Calculated properties

Ta-Nb-Mo compound TaNb₂Mo₃ in #38 / PET-MAD-S 1.6 (machine-learned potential) / cell volume per atom 16.8 Å³ per atom
TaW₂Ge₆ (tantalum tungsten germanide) in #21 / PBEsol / cell volume per atom 15.2 Å³ per atom
Cu₂GeSTe₂ in #44 / WC / cell volume per atom 23.8 Å³ per atom
In-Sn compound InSn₂ in #12 / PET-OMat-S (machine-learned potential) / cell volume per atom 28.1 Å³ per atom
ordered Mg₀.₂₅Zn₀.₇₅S₀.₅Se₀.₅ in #160 / HSE06 / cell volume per atom 22.3 Å³ per atom
In7NP3As3 in R3m / GFN1-xTB (tight binding) / cell volume per atom 25.7 Å³ per atom
Zr-Ni-Cu compound Zr₄NiCu in #123 / MACE-MPA-0 (machine-learned potential) / cell volume per atom 19.2 Å³ per atom
AuGeAs₂ in #12, (100) in-plane biaxial strain of +1% / r2SCAN / cell volume per atom 20.5 Å³ per atom
magnesium niobate in #12 / r2SCAN / cell volume per atom 12.4 Å³ per atom; vs experimental value: MgNb2O6 (Pbcn): volume 11.31 Å³/atom (diffraction)
Mg-Zr-In compound Mg₂Zr₃In₃ in #21 / HSE12s / cell volume per atom 22.5 Å³ per atom
ordered HgS₀.₇₅Te₀.₂₅ in #160 / Stillinger-Weber (force field) / cell volume per atom 26.9 Å³ per atom
Sr-Rh-Ga compound SrRhGa in #129, (001) in-plane biaxial strain of -1.5% / r2SCAN+SOC / cell volume per atom 23.6 Å³ per atom